Computed values

Formula	Space group	System	Functional	Theoretical electronic band gap [eV]	expt.
monoclinic HfZrO₄	P2₁, No. 4	ε_biax = +2.4% in the (001) plane, all other strains zero	HSE06@PBE	5.87	-
trigonal CdZnTe₂	P3m1, No. 156	ε_biax = +2% in the (0001) plane, all other strains zero	HSE06@PBE	1.36	-
cubic Sc₂Hg₃Sb₄	P4̄3m, No. 215	P = 1 GPa	LDA	0.29	-
orthorhombic Te₃O₄	Pmmm, No. 47	P = 6 GPa	HSE03	0.42	-
wurtzite AgBr	-	-	LDA	0.69	AgBr (phase not stated): band gap = 2.7 eV (50 K)
Ni3Sn2Bi2	Cm	-2% uniaxial strain along [100]	optB86b-vdW	0.00	-
Al2SeS	R3m	on the lattice of Ga2SeS	GW (G₀W₀@PBE)	2.00	-
hexagonal close-packed Pd	-	-1% (101̄0) biaxial strain	PBE	0.00	unstrained Pd (phase not stated): band gap = 0 eV (a metal, no gap)
monoclinic Fe₃PdNi₂	C2/m, No. 12	-2% (001) biaxial strain	WC	0.00	-
monoclinic Si₄Ge₃Sn	Pm, No. 6	-	PBE	0.00	-
rock-salt ZnS	Fm3̄m, No. 225	-	MS2	0.00	ZnS (phase not stated): band gap = 3.6 eV (300 K)
rhombohedral SiO₂	R32, No. 155	-	HSE06@PBE	7.38	SiO2 (quartz, P3121): band gap = 9.0 eV (approximate)
trigonal AlGaN₂	P3m1, No. 156	-	GW (G₀W₀@PBE)	4.06	-
rhombohedral AuMnC₂O₆	R3̄, No. 148	P = 5 GPa	PW91	0.00	-
CsCl-type CdAu	-	-	PBE	0.00	-
fluorite ZrO₂	-	P = 9 GPa	LDA	3.36	ZrO2 (cubic fluorite, Fm-3m) at ambient pressure: band gap = 5.8 eV (indirect)
orthorhombic Li₄C₂PN₃	Amm2, No. 38	uniaxial [001] strain of -1.2%	HSE06@PBE	2.91	-
rock-salt RbCl	Fm3̄m, No. 225	-	HSE06@PBE	6.24	band gap = 8.2 eV (NaCl type)
monoclinic Al₈P₃As₅	Pm, No. 6	uniaxial [001] strain of -1.2%	HSE06@PBE	1.96	-
β-WP₂	-	uniaxial [100] strain of +2.4%	LDA	0.00	unstrained WP2 (Cmc21): band gap = 0 eV (a metal, no gap)
cubic Tl	Im3̄m, No. 229	-	PBE	0.00	Tl (P63/mmc): band gap = 0 eV (a metal, no gap)
tetragonal Sr₂TiSnO₆	P4/mmm, No. 123	P = 4 GPa	SCAN	3.45	-
trigonal Cu₂InGaO₄	P3̄m1, No. 164	-	HSE06	1.83	-
monoclinic MgCd₂ZnSe₄	Cm, No. 8	-	HSE06@PBE	1.90	-